| Crystal | Symmetry | Case | Theory | Remark | Result | expt. |
|---|---|---|---|---|---|---|
| PdAuSn8 | C222 | (100) face, 13.2-Å-thick slab | PET-OMat-S (machine-learned potential) | - | surface energy per unit area 0.55 J m-2 | - |
| Sc2Al3Ga | R-3m | - | DFT-LDA | doubtful: it includes the strain energy of another functional's geometry | heat of formation -0.54 eV/atom | - |
| zinc-blende aluminum nitride | - | - | revPBE | - | K0 188 GPa | AlN (wurtzite, P63mc): bulk modulus 220 GPa |
| B1 niobium carbide | - | (001) face, 6.7-Å-thick slab | DFT (PBE) | - | work function φ 3.52 eV | NbC (Fm-3m): work function 4.02 eV (298 K) |
| half-Heusler TiPtGe | F-43m | (110) face, 10.6-Å-thick slab | PBE+rVV10L | doubtful: the gap is so narrow that the bands may be crossed or inverted | theoretical bandgap energy 0.05 eV | - |
| Ti2SeS | Pmm2 | Br substituting for S, under +1.2% of biaxial strain in the (010) plane ({11-20} on the underlying hexagonal axes), 1 in 8 | DFT (PBE) | doubtful: it includes the strain energy of another functional's geometry | substitution energy 2.34 eV | - |
| tungsten disulfide (WS2) | P6_3/mmc | - | DFT-LDA | - | heat of formation -1.04 eV/atom | formation enthalpy -259.4 kJ/mol (thermochemical tables) |
| WMoTe4 | Cm | - | r2SCAN+D3(BJ) | doubtful | average electron effective mass 0.54 m0 | - |
| HfZrTi2Si4 | P-1 | Ga substituting for Si (next to 1 Hf, 2 Si, 4 Ti and 2 Zr), 1 in 16 | r2SCAN meta-GGA | - | substitution energy 0.39 eV | - |
| InAlPSb | P3m1 | (11-20) face, 4.3-Å-thick slab | DFT (PBEsol) | - | surface energy per unit area 0.36 J m-2 | - |
| CoNiGe2Si2 | R3m | (11-20) face, 7.8-Å-thick slab | r2SCAN meta-GGA | doubtful: it includes the strain energy of another functional's geometry | surface energy per unit area 1.31 J m-2 | - |
| Ta2NbW5C2N6 | I4mm | - | revTPSS | - | density of electronic states g(E) within roughly 0.4 eV on either side of the Fermi level 0.398 states/eV per atom | - |
| AlPS2Se2 | P-4 | - | PBE+D3(BJ) | - | a-axis length 5.860 Å; unit-cell edge length c 8.690 Å | - |
| Hf3TiN4 | Pmm2 | neutral Hf vacancy (site 1 of 3), 32-atom cell, from the pure elements | r2SCAN meta-GGA | doubtful: it includes the strain energy of another functional's geometry | energy of formation 3.92 eV | - |
| PtNiSi2 | Pmn2_1 | - | DFT (PBE) | - | a-axis length 3.523 Å; b-axis lattice constant 5.397 Å; unit-cell edge length c 5.842 Å | - |
| W2MoN3 | P3m1 | - | r2SCAN meta-GGA | - | density of electronic states g(E) within roughly 0.4 eV on either side of the Fermi level 0.652 states/eV per atom | - |